r2SCAN+D3(BJ) run on Be2ZnCdSe3Te (Pmm2) finished: cell volume per atom = 22.1 Å3/atom
PBEsol run on α-LiGaO2 (R-3m) finished: cell volume per atom = 8.8 Å3/atom; vs experiment: LiGaO2 (Pna21): volume = 10.75 Å³/atom (diffraction)
PET-OMAD-S (machine-learned potential) run on GaAl3N4 (Cm) finished: cell volume per atom = 10.7 Å3/atom
PBE run on PtCoNi6 (P4/mmm) finished: cell volume per atom = 11.6 Å3/atom
PBE run on ZrSi2-type HfSi2 finished: cell volume per atom = 16.4 Å3/atom; vs experiment: volume = 16.23 Å³/atom (diffraction)
r2SCAN run on Ca2MgPbGe2 (P-4m2) finished: cell volume per atom = 27.9 Å3/atom
EAM (force field) run on Ag3Au (P-3m1) finished: cell volume per atom = 17.0 Å3/atom
PBE+D3(BJ) run on Y2GeI2 (R-3m) finished: cell volume per atom = 31.7 Å3/atom
PBEsol run on LaSi2TaO8 (I-4m2) finished: cell volume per atom = 11.7 Å3/atom
GFN1-xTB (tight binding) run on GaAlAs2 (Pmn21) finished: cell volume per atom = 22.8 Å3/atom
PBEsol run on Hg2Al3InSe8 (C2) finished: cell volume per atom = 26.0 Å3/atom
PBE run on MgCdZn2SeTe3 (Pm) finished: cell volume per atom = 30.7 Å3/atom